{"compound": "chalcopyrite magnesium silicon arsenide", "space_group": "I-42d", "method": "DFT-r2SCAN", "electron effective mass [electron masses]": 0.35}
{"compound": "kesterite Cu2ZnSnSe4", "space_group": "I-4", "system": "-0.75% biaxial strain in the (001) plane", "method": "PBE+D3(BJ)", "volume [Å³ per atom]": 24, "expt.": "unstrained Cu2ZnSnSe4 (I-42m): volume 22.93 Å³/atom (diffraction)"}
{"compound": "AuNi2", "space_group": "Immm", "method": "DFT-PBE", "remark": "doubtful: it includes the strain energy of another functional's geometry", "formation energy [eV per atom]": 0.1}
{"compound": "tetragonal Ba2ZrTiO6", "space_group": "P4/mmm", "method": "RPBE", "calculated band gap [eV]": 2.0, "expt.": "Ba2ZrTiO6 (alloy, Pm-3m): band gap 3.3 eV (diffuse reflectance)"}
{"compound": "YTiO3", "space_group": "Pm-3m", "method": "DFT-PBEsol", "lattice constant a [Å]": 3.842, "density [g/cm³]": 5.412, "mean distance to the nearest neighbour [Å]": 2.080}
{"compound": "SnGeO4", "space_group": "Pmn21", "system": "+1.5% uniaxial strain along [100]", "method": "GLLB-SC", "calculated smallest direct gap [eV]": 2.804}
{"compound": "orthorhombic FeBiCl", "space_group": "Pmn2_1", "method": "DFT-PBE", "density of states within about 0.2 eV of the Fermi level [states/eV per atom]": 0.752, "spin polarisation near the Fermi level [%]": -40.04, "largest spin moment on one atom [μB]": 2.389}
{"compound": "trigonal Ge3Sn", "space_group": "P3m1", "method": "SCAN", "volume [Å³ per atom]": 26}
{"compound": "rhombohedral scandium aluminate (ScAlO3)", "space_group": "R3c", "method": "optB88-vdW", "remark": "doubtful: it includes the strain energy of another functional's geometry", "formation energy [eV per atom]": -3.6}
{"compound": "rhombohedral potassium lutetium sulfide (KLuS2)", "space_group": "R-3m", "system": "-1.5% biaxial strain parallel to (10-10)", "method": "HSE06@PBE", "calculated smallest direct gap [eV]": 4.206}
{"compound": "rhombohedral MnFe2Co", "space_group": "R-3m", "system": "+1% uniaxial strain parallel to [11-20]", "method": "DFT-PBE", "remark": "doubtful", "density of states within about 0.2 eV of the Fermi level [states/eV per atom]": 1.328, "mean Fermi velocity [10⁵ m/s]": 2.804, "spin polarisation near the Fermi level [%]": -12.18, "largest spin moment on one atom [μB]": 1.876, "energy relative to the unstrained cell [meV/atom]": 0.636, "uniaxial stress, positive in tension [GPa]": 1.959}
{"compound": "orthorhombic SnGeSi4", "space_group": "Imm2", "system": "-2.25% biaxial strain parallel to (001)", "method": "PET-OMat-S (machine-learned potential)", "energy relative to the unstrained cell [meV/atom]": 9.551, "mean in-plane stress, positive in tension [GPa]": -2.995}